Calculated properties

Within DFT-PBE, alpha-germanium monotelluride is found to have a C33 of 36.90 GPa, a C44 of 26.23 GPa, a νH of 0.203, a longitudinal wave speed cL in a polycrystal of 3.316 km/s, a polycrystalline transverse sound velocity of 2.025 km/s and a Debye characteristic temperature from elastic data of 219.4 K. Experimentally, it has a Poisson's ratio of 0.27 (resonant ultrasound spectroscopy at room temperature), a longitudinal speed of sound of 3437 m/s, a transverse speed of sound of 1.8 km/s (polycrystal, resonant ultrasound spectroscopy) and a Debye temperature of 166 K (calorimetric, low-temperature limit).
Within DFT-PBE, w-boron nitride [P63mc] is found to have a C33 of 1007 GPa, a C44 of 330.8 GPa, a νH of 0.117, an empirically estimated Vickers hardness of 57.81 GPa, a longitudinal wave speed cL in a polycrystal of 15.98 km/s and a polycrystalline transverse sound velocity of 10.53 km/s. Measurements on it find a Knoop hardness of 3400 kgf/mm² (wurtzite), a longitudinal speed of sound of 16 km/s (wurtzite, orientational average, inelastic X-ray scattering) and a transverse speed of sound of 11.45 km/s (wurtzite, orientational average, inelastic X-ray scattering). Measurements on BN (cubic, F-43m) find a Poisson's ratio of 0.12.